Calculated properties

DFT-LDA run on Zn2PbGeO4, 2D form finished: calculated band-gap energy = 1.78 eV
GGA-PBE run on orthorhombic Mg3FeB8 (Cmmm), Cu_Mg (site 2 of 2), substituted fraction x = 1/6 finished: a = 6.722 angstrom, unit-cell edge length b = 10.48 angstrom, c-axis lattice parameter = 3.016 angstrom, mean dopant-site bond length (CN = 12) = 2.429 angstrom, lattice volume change on a per-atom basis = -0.950 %
GGA-PBEsol run on orthorhombic GeSiO4 (Pmn21), (100) surface, film thickness 4.2 Å finished: surface energy γ = 2.39 J m⁻²
GGA-PBE run on tetragonal FePt2Ni (P4/mmm) finished: calculated band-gap energy = 0.00 eV
MS2 run on tetragonal tungsten digermanide (I4/mmm), Ta_W, Ta doping level: 11.1% finished: density of electronic states g(E) within roughly 0.4 eV on either side of the Fermi level = 0.299 states/eV per atom
r2SCAN+D4 run on KI (Pm-3m), (110) surface, 12.3 Å film finished: valence band maximum below the vacuum level = 5.29 eV [experimental value: KI (Fm-3m): ionisation energy = 7.3 eV (photoemission threshold)]
rev-vdW-DF2 run on H2CoO2 (P-3m1), sheet, 1 layer finished: ΔEf = -0.80 eV atom⁻¹
r²SCAN run on monoclinic Ge3Sb2S3Te3 (Cm) finished: conduction-band effective mass = 0.17 m_0
DFT-LDA run on tetragonal palladium diarsenide (I4/mmm), 2D form, 2L finished: work function φ = 4.82 eV
PBE+D3(BJ) run on monoclinic Pt5S2Se8 (C2/m), 2D form, thickness 1 layer finished: calculated band-gap energy = 1.30 eV
DFT-LDA run on trigonal ScAlSe3 (P3m1), 2D form, thickness 1 layer finished: calculated direct gap Eg,dir = 1.057 eV
GGA-PBEsol run on PtSn4 (Ccce), Pd substituting for Pt, 16.7% Pd finished: density of electronic states g(E) within roughly 0.4 eV on either side of the Fermi level = 0.395 states/eV per atom
SevenNet-l3i5+D3(BJ) (machine-learned potential) run on HfSnS3Se (P3m1), As substituting for S (site 2 of 3), 1 in 12 finished: substitutional energy = 2.40 eV
GGA-PBE run on Mg4ZnO5 (R-3m), Cl substituting for O (site 3 of 3), 1 in 20 (remark: doubtful) finished: net spin magnetisation per cell = 0.125 μ_B, maximum site-projected spin moment = 0.017 μ_B
GGA-PBEsol run on hexagonal Sc2Al (P63/mmc), (10-10) surface, film thickness 4.2 Å finished: calculated band-gap energy = 0.00 eV
GGA-PBEsol run on hexagonal molybdenum phosphide (P-6m2) finished: density of electronic states g(E) within roughly 0.2 eV on either side of the Fermi level = 0.391 states/eV per atom, average electron speed at the Fermi level = 6.223 10⁵ m/s
r²SCAN run on tetragonal AgCu (P4/nmm) finished: density of electronic states g(E) within roughly 0.2 eV on either side of the Fermi level = 0.270 states/eV per atom, average electron speed at the Fermi level = 11.30 10⁵ m/s
PW91 run on YZrPt2 (Amm2) (remark: doubtful: it includes the strain energy of another functional's geometry) finished: ΔEf = -1.15 eV atom⁻¹
PET-OMAD-S (machine-learned potential) run on tetragonal RuNi2AgAl4 (P4/mmm), Cu_Ag, substituted fraction x = 1/4 finished: substitutional energy = -0.63 eV
revPBE run on indium, (111)-oriented film, ≈9 Å thick, In → Sn substitution at the outermost In sites (remark: doubtful) finished: N(EF) = 0.688 states/eV per atom
GGA-PBEsol run on CdZn4Te5 (Cm), neutral Zn vacancy (site 3 of 4), 30-atom cell (remark: doubtful) finished: net spin magnetisation per cell = 0.132 μ_B, maximum site-projected spin moment = 0.014 μ_B
PET-MAD-S 1.6 (machine-learned potential) run on GaAlN2 (P3m1) finished: volume per atom = 10.9 Å³ per atom
GGA-PBE run on Co2NiSi6 (P-3m1), (10-10) surface, 6.6 Å film finished: work function φ = 4.83 eV
HSE06@PBE run on Sr-åkermanite (strontium magnesium disilicate) (P-421m) finished: calculated band-gap energy = 6.32 eV [experimental value: optical gap = 7.29 eV (powder, 10 K, host exciton peak in synchrotron VUV excitation spectrum)]